We ran DFT (r2SCAN) on the sodium silver gold selenide Na2AgAuSe2 (C2/m) and found that its formation energy is -0.70 eV/atom.
When Ag3SnGe3SiP6 (Cm) is calculated with r²SCAN+rVV10, the formation energy is -0.10 eV/atom.
We ran DFT (r2SCAN) on the scandium nitride Sc8N7 (P-3m1) and found that its average volume per atom is 12.3 Å³/atom.
We ran DFT (r2SCAN) on Be2SiO4 (I-4) and found that its average volume per atom is 8.5 Å³/atom. As measured, Be2SiO4 (R-3) has a volume of 8.82 Å³/atom (diffraction).
We ran Boltzmann equation in r²SCAN on chalcopyrite CuBSe2 (I-42d) and found that its relative coherence contribution to the lattice thermal conductivity at room temperature (BTE, r2SCAN) is 2.64 %, its ratio of maximum to minimum directional lattice thermal conductivity at room temperature from the Boltzmann transport equation with the r2SCAN functional is 1.15, its κ_lat along the lowest-conductivity axis (T = 300 K, BTE, r²SCAN) is 6.92 W/mK, its average phonon linewidth-to-frequency ratio at room temperature from the Boltzmann transport equation with r2SCAN is 1.38 % and its avg. lattice thermal conductivity (LTC) at room temperature with the r2SCAN meta-GGA is 7.3 W/mK.
We ran r²SCAN+rVV10 on Ge2SbTe2 (R3m) and found that its mass per unit volume is 6.19 g/cm^3, its formation energy with respect to competing phases is 47 meV per atom and its E_coh is 3.22 eV/atom.
When the yttrium aluminum nitride Y6Al2N (Fm-3m) is calculated with linear response in r²SCAN, the electron-phonon coupling constant λ is 0.69.
When the cesium iron telluride CsFe4Te4 (Imm2) is calculated with DFT (r2SCAN), the formation energy is -0.36 eV/atom.